Simulation summary

Task: estimate the GW (G0W0@PBE) result for Pb2F2ClBr (P4mm, no. 99) (uniaxial strain ∥ [100]: +3%).
Answer: calculated VBM–CBM gap 4.24 eV

Task: estimate the GLLB-SC result for a two-dimensional (2D) nanosheet of WMoSe4.
Answer: effective mass of electrons 0.40 mₑ

Q: What does rSCAN give for Al (Im-3m, no. 229)?
A: The volume is 16.2 Å³ per atom.
In the lab, Al (Fm-3m) shows a volume of 16.41 Å³/atom (diffraction).

Task: estimate the PBEsol result for TiTaNbN3 (P3m1, no. 156) (at 10 GPa).
Answer: a 3.007 Å, c 7.517 Å, density ρ 10.26 g cm⁻³, nearest-neighbor distance averaged over all atoms 2.123 Å, minimum first-shell coordination distance d_min of Ta 2.152 Å and first-shell Ta bond distance (max.) 2.155 Å

Task: estimate the PET-OMat-S (machine-learned potential) result for Zr3Al3C5 (P6_3/mmc, no. 194) (uniaxial strain ∥ [1-100]: -1.5%).
Answer: volume 12.2 Å³ per atom

Q: What does MS2 give for TiMoC (P3m1) (remark: doubtful: it includes the strain energy of another functional's geometry)?
A: The E_f is -0.44 eV/atom.

Q: What does PBE0@PBE give for a two-dimensional (2D) nanosheet of Bi2Sb2SeTe2S3?
A: The E_vac − E_CBM is 4.52 eV.

Q: What does rev-vdW-DF2 give for Sc2Ge2Te5 (P-3m1, no. 164) (uniaxial strain ∥ [11-20]: -0.5%)?
A: The volume is 28.5 Å³ per atom.